Calculations on N (space group Immm, #71) with HSE06+D3 yield a calculated band gap of 9.56 eV. Experimentally, N2 (Pa-3) has an optical gap of 8.5 eV (film, 6 K, VUV absorption).
With MS-B86bl, we obtain for TiV2MoO6 (space group R3) (-2.4% biaxial strain in the (11-20) plane) (remark: doubtful) a magnetic moment of 0.20 μB/atom.
With optB88-vdW, we obtain for C3SiTaW (space group P3m1, #156) a lowest optical phonon at the zone centre (negative if imaginary) of 74.81 cm⁻¹.
Calculations on Ga5P4Sb (space group I-4m2) with HISS yield a calculated smallest direct gap of 1.723 eV.
With PET-OMat-S (machine-learned potential), we obtain for AuInTi (space group P6_3/mmc, #194) an elastic constant C44 of 30.41 GPa, a Poisson's ratio (Hill average) of 0.325, a longitudinal speed of sound in a polycrystal of 3.858 km/s, a transverse speed of sound in a polycrystal of 1.966 km/s and an elastic Debye temperature of 246.2 K.
With WC, we obtain for Bi2Pd (space group C2/m, #12) a density of states within about 0.4 eV of the Fermi level of 0.432 states/eV per atom.
With r²SCAN+D3(BJ), we obtain for Nb4SSe5Te2 (space group P1, #1) (remark: without LO-TO splitting) a highest zone-center phonon of 345 cm-1.
With PET-OMAD-S (machine-learned potential), we obtain for Al2Ga5InP8 (space group R3m, #160) (remark: without LO-TO splitting) a highest zone-center phonon of 444 cm-1.
With r²SCAN, we obtain for Ba3C8Sr (space group C2, #5) a lowest optical phonon at the zone centre (negative if imaginary) of 46.42 cm⁻¹.
With PBEsol, we obtain for Hg3SeTe3Zn (space group R3m, #160) a formation energy of -0.22 eV/atom.
With PBEsol, we obtain for C3Si5 (space group R3m, #160) (remark: without LO-TO splitting) a highest zone-center phonon of 857 cm-1.
With r²SCAN, we obtain for Pd2AgZn (space group Fm-3m) (at 16 GPa) a lowest optical phonon at the zone centre (negative if imaginary) of 175.5 cm⁻¹.
With SevenNet-0 (machine-learned potential), we obtain for Co4Ge3SiV4 (space group P-43m, #215) a lowest optical phonon at the zone centre (negative if imaginary) of 103.0 cm⁻¹.
With PBEsol, we obtain for CHf3N3Ta (space group Pmm2, #25) (remark: without LO-TO splitting) a highest zone-center phonon of 646 cm-1.
With evGW@r²SCAN, we obtain for Cd2MgSe4Zn (space group Pm, #6) a calculated smallest direct gap of 2.549 eV.
Calculations on RbC2O2 (space group C2/m) (on the lattice of CsC2O2) with HLE16 yield a calculated band gap of 3.16 eV.
Calculations on HfV2O (space group Cmmm) with AM05 yield a density of states within about 0.2 eV of the Fermi level of 1.095 states/eV per atom, a mean Fermi velocity of 2.058 10⁵ m/s and a largest spin moment on one atom of 0.000 μB.
Calculations on Cu2GeSSe2 (space group Cmc2_1, #36) (+2.4% biaxial strain in the (010) plane, other dimensions held) with vdW-DF-C09 yield an energy relative to the unstrained cell of 11.08 meV/atom and a mean in-plane stress, positive in tension of 3.320 GPa.
With r²SCAN, we obtain for EuILa2O4 (space group P4/mmm, #123) a bulk modulus of 59 GPa.
Calculations on Pb4S3Se3Zn2 (space group C2/m, #12) (on the lattice of Pb4Sn2S3Se3) with HSE06 yield a calculated smallest direct gap of 1.330 eV.
Calculations on LiAuH2 (space group R-3m) (-3% uniaxial strain along [11-20]) with r²SCAN yield an energy relative to the unstrained cell of 1.513 meV/atom and a uniaxial stress, positive in tension of -1.574 GPa.
Calculations on Cd3Se7Zn4 (space group R3m, #160) with DD-r²SCANH yield a calculated smallest direct gap of 1.894 eV.
With PET-OMat-S (machine-learned potential), we obtain for Cr2PtAu5 (space group I4/mmm) a formation energy of 0.00 eV/atom.
With r²SCAN, we obtain for BaCa2O2SrTe2 (space group P3m1, #156) an electron effective mass of 0.38 m_e.
With HSE06, we obtain for Au3CdY4 (space group P4/mmm, #123) (on the lattice of Y4Au3Zn) a density of states within about 0.2 eV of the Fermi level of 0.457 states/eV per atom.
With vdW-DF3-opt1, we obtain for Ti2TaRh3 (space group P4/mmm) a volume of 14.8 Å³/atom.
With LDA, we obtain for Ag3AuS2 (space group R-3m) a calculated band gap of 1.48 eV.
With SevenNet-l3i5 (machine-learned potential), we obtain for Si3Sn (space group R3m, #160) a volume of 24.0 Å³/atom.
With HISS, we obtain for AlO6V3 (space group R3, #146) (remark: not the ground state) a volume of 9.6 Å³/atom.
Calculations on BaPt2As (space group I-42d) (-2% uniaxial strain along [110]) with r²SCAN yield an energy relative to the unstrained cell of 1.209 meV/atom and a uniaxial stress, positive in tension of -0.698 GPa.
Calculations on B2MgS2Se2 (space group Cm, #8) with PBEsol yield a shear modulus (Hill average) of 23.03 GPa, a Young's modulus (Hill average) of 57.29 GPa, a highest zone-centre vibration of the computed cell of 757.2 cm⁻¹, an energy of mixing from MgB2S4 and MgB2Se4 in the I4/m structure of 5.607 meV/atom, a Poisson's ratio (Hill average) of 0.244 and a longitudinal speed of sound in a polycrystal of 4.424 km/s.
With HSE06, we obtain for CsF6I (space group R-3m, #166) (remark: without LO-TO splitting) a highest zone-center phonon of 591 cm-1.